Crystal & Space group & System & experiment & Method & Remark & Transverse elastic wave velocity in the polycrystal [km/s] & θ$_{D}$ from elastic constants [K] \\
\hline
Al8P5Bi3 & Amm2 & - & - & HSE06 & - & 3.022 & 345.8 \\
Fe5Ir4 & I4/mmm & - & - & PBEsol & not the ground state & 3.118 & 446.9 \\
monoclinic BeGePSb & Cc & - & - & r2SCAN & - & 3.420 & 407.1 \\
Cu2SiTe3 & Cm & Cm order & - & PET-MAD-S 1.6 (machine-learned potential) & - & 1.859 & 209.2 \\
tetragonal UAg$_{2}$Si$_{2}$ & I4/mmm & - & - & PBEsol & - & 2.430 & 310.6 \\
orthorhombic Ta$_{2}$NbIr$_{3}$Ga$_{3}$ & Ama2 & - & - & PET-OMat-S (machine-learned potential) & - & 2.487 & 330.1 \\
HfTiPd4 & Pmma & - & - & PET-OMat-S (machine-learned potential) & doubtful: it relaxed to a cell whose proportions differ from the given one's by over 8% & 1.845 & 244.5 \\
tetragonal Ta$_{4}$CoFe$_{3}$ & P4/mmm & - & - & r2SCAN & - & 2.355 & 323.9 \\
orthorhombic Cu$_{2}$CdSnS$_{2}$Se$_{2}$ & Amm2 & - & - & PET-MAD-S 1.6 (machine-learned potential) & - & 2.050 & 241.6 \\
trigonal Mn$_{6}$CN$_{2}$ & P$\bar{3}$1m & pressurized to 10 GPa & - & PBEsol & - & 3.919 & 628.4 \\
triclinic Co$_{9}$AgCu$_{2}$ & P$\bar{1}$ & P$\bar{1}$-ordered, unlike-pair fraction 67% & - & MACE-MPA-0 (machine-learned potential) & - & 2.881 & 422.2 \\
monoclinic Mg$_{6}$TeSe$_{5}$ & C2/m & - & - & PBEsol & - & 3.074 & 366.4 \\
triclinic Sr$_{4}$As$_{2}$ClBr & P1 & - & - & MACE-MPA-0 (machine-learned potential) & - & 2.033 & 209.7 \\
Fe7Pd & I4/mmm & - & - & PBEsol & - & 3.028 & 443.2 \\
orthorhombic PdSiS & Pca2$_{1}$ & - & - & r2SCAN & - & 3.475 & 452.9 \\
hexagonal MnRhP & P$\bar{6}$2m & - & - & r2SCAN & - & 3.119 & 437.2 \\
hexagonal ordered YAs$_{0.5}$Sb$_{0.5}$ & P$\bar{6}$m2 & - & - & PET-MAD-S 1.6 (machine-learned potential) & - & 2.853 & 310.7 \\
CsMg3CdP3 & Pmm2 & - & - & PBEsol & - & 2.450 & 277.7 \\
Mg2Co2Sn & P4/mbm & - & - & PBEsol & - & 2.605 & 342.8 \\
monoclinic MgLi$_{2}$SiS$_{2}$Se$_{2}$ & Pm & Pm-ordered, unlike-pair fraction 58% & - & PET-MAD-S 1.6 (machine-learned potential) & - & 2.657 & 317.2 \\
ZrCoNiCu & Pmmm & - & - & r2SCAN & - & 3.080 & 435.0 \\
Ba2PtNiSb2 & P-6m2 & - & - & r2SCAN & - & 1.872 & 202.4 \\
tetragonal MgRh$_{2}$CoC & P4/mmm & - & - & PBEsol & - & 3.666 & 529.6 \\
cubic titanium(IV) selenide & Pa$\bar{3}$ & - & TiSe2 (hexagonal layered, charge density wave state, P-3m1): Debye temperature 244 K (ceramic, calorimetric, low-temperature heat capacity fit) & rev-vdW-DF2 & - & 2.430 & 295.3 \\
orthorhombic Y$_{4}$AsSb$_{2}$Se & Imma & Imma-ordered, unlike-pair fraction 62% & - & PET-OMat-S (machine-learned potential) & - & 2.612 & 287.1 \\
orthorhombic MgAg$_{2}$GeTe$_{4}$ & Ama2 & - & - & PET-OMAD-S (machine-learned potential) & - & 1.595 & 169.6 \\
tetragonal CrPt$_{2}$Al & P4/mmm & cell parameters taken from CrPt$_{2}$Ga & - & PBEsol & - & 2.673 & 364.5 \\
trigonal InGa$_{2}$Al$_{3}$P$_{6}$ & P3m1 & - & - & PBEsol & - & 3.574 & 428.6 \\
LaCoAs & I41md & on the lattice of LaPtAs & - & r2SCAN & - & 2.642 & 306.9 \\
rhombohedral CsRb$_{2}$Au$_{3}$Sb$_{2}$ & R$\bar{3}$m & - & - & PBEsol & - & 1.142 & 118.6 \\
monoclinic Y$_{2}$S$_{2}$Se & C2/m & - & - & MACE-MPA-0+D3(BJ) (machine-learned potential) & - & 2.528 & 282.1 \\
CdBr3 & C2 & - & - & PBEsol & - & 0.716 & 72.22 \\